DFT results

zinc metastannate [C2/m] by DFT-PBE => computed smallest direct gap 1.815 eV [observed: ZnSnO3 (R-3): optical gap = 3.7 eV (at an unstated temperature, by optical absorption)]
Co2PtSi6 [Immm] by DFT (r2SCAN) => energy of formation -0.4 eV per atom